Rb2NaBiBr6 (space group Fm-3m, no. 225) by r2SCAN -> r2SCAN electronic dielectric constant 3.24
InTaO3 (space group R-3, no. 148) by HSE06 -> magnetic moment 0.00 μB/atom
Mo4ReC5 (space group P-6m2) by LDA -> inverse absorption coefficient α⁻¹ at 30.4 nm from time-dependent density functional theory 10.1 nm, inverse absorption coefficient α⁻¹ at 58.4 nm from time-dependent density functional theory 5.1 nm, reflectivity at 30.4 nm (TDDFT) 1.57 %, reflectivity at 58.4 nm (TDDFT) 32.6 %
BaCuSi (space group P-6m2) by PBEsol -> formation energy from the elements -0.28 eV/atom
La3Ni4Ga2 (space group C2/m, no. 12) by r2SCAN -> magnetic moment 0.00 μB/atom
lanthanum gallium oxide (LaGaO3) (space group Imma, no. 74) by r2SCAN -> volume 11.8 Å³ per atom; vs measured: LaGaO3 (Pnma): volume 11.78 Å³/atom (diffraction)
Na2NiF6 (space group P321) by r2SCAN -> high-frequency dielectric constant ε_∞ 2.28, frequency of the softest optical mode at the Brillouin-zone center 29 cm^-1, frequency of the highest optical mode at the Γ point (LO–TO splitting included) 688 cm^-1
Hf2SnTe2 (space group R-3m, no. 166) by r2SCAN+rVV10 -> ω_p,min over all directions 1.78 eV, highest Drude plasma frequency along any direction 4.11 eV, root-mean-square band velocity at E_F 7.46 10⁵ m/s, bulk resistivity times mean free path, ρ_0λ 30.5 10⁻¹⁶ Ω m², (ρλ)_min (best transport axis) 22.4 10⁻¹⁶ Ω m², ρλ along the worst axis 114.5 10⁻¹⁶ Ω m²
ordered Cs0.5K0.5MgF3 (space group Fm-3m, no. 225) by r2SCAN -> volume 13.8 Å³ per atom
LiGeI3 (space group Cm, no. 8) by r2SCAN -> formation energy from the elements -0.70 eV/atom
Si3P2 (space group P3m1, no. 156) by DD-r2SCANH -> computed energy gap 1.21 eV
BaCo2Al9 (space group P6/mmm, no. 191) by r2SCAN -> ρ(300 K) for 8 nm × 8 nm wire from r2SCAN 25.2 uOhm cm
CaHfPt2As2 (space group P63/mmc, no. 194) by linear response in r2SCAN -> dimensionless e-ph coupling constant 0.48
Zr3V2Si3C (space group P63/mcm, no. 193) by r2SCAN -> computed energy gap 0.00 eV
LaAuAl4Si2 (space group R-3m) by PBEsol -> electron-phonon resistivity at 300 K 17.0 uOhm cm
CaAl2SiO6 (space group P21/c) by r2SCAN -> largest principal effective mass of holes 16.72 mₑ, energy separation to the next band at the valence band maximum 0.12 eV, closest approach in energy of the next band to the lowest conduction band in the vicinity of the CBM 1.40 eV, minimum VB1–VB2 splitting over states near the VBM 0.00 eV, magnitude of the exchange splitting of the conduction band edge 0.00 eV, depth of the highest opposite-spin valence state below the valence band maximum 0.00 eV
Ca2BeI6 (space group Cm, no. 8) by r2SCAN+rVV10 -> computed energy gap 3.28 eV
Ba2W3P3 (space group P-6m2, no. 187) by PBE -> mass per unit volume 8.31 g/cm^3, decomposition energy ΔE_d (compound minus competing phases) 14 meV per atom, E_coh per atom 5.54 eV/atom, electronic DOS g(E_F) 0.24 per eV per atom
Bi4O7 (space group P-1, no. 2), gap: HSE06, wavelength: 589, thickness: 500 by r2SCAN+rVV10 -> computed Kane energy parameter of the lowest vertical band-to-band transition 0.03 eV
ordered HgTe0.5S0.5 (space group I-42d, no. 122), temperature: 300, doping: 20 by scattering in proportion to the density of states in r2SCAN with spin-orbit coupling -> Seebeck coefficient at 300 K and a hole concentration of 10²⁰ cm⁻³ (scattering rate proportional to the DOS) 41 μV/K
NaIrS2 (space group Fd-3m, no. 227) by r2SCAN+rVV10 -> volume 17.2 Å³ per atom
SrPt2Sn2 (space group C2/m, no. 12) by r2SCAN -> mass per unit volume 9.90 g/cm^3, decomposition energy ΔE_d (compound minus competing phases) 57 meV per atom, E_coh per atom 4.74 eV/atom, electronic DOS g(E_F) 0.42 per eV per atom
AlPO4 (space group Cc) by r2SCAN+rVV10 -> mass per unit volume 2.24 g/cm^3, decomposition energy ΔE_d (compound minus competing phases) 23 meV per atom, E_coh per atom 5.98 eV/atom; vs measured: AlPO4 (trigonal, P3121): density 2.56 g/cm³ (single crystal, 298 K)
HoBi2O4I (space group P4/mmm, no. 123) by HSE06 (remark: 4f levels left out) -> computed energy gap 2.17 eV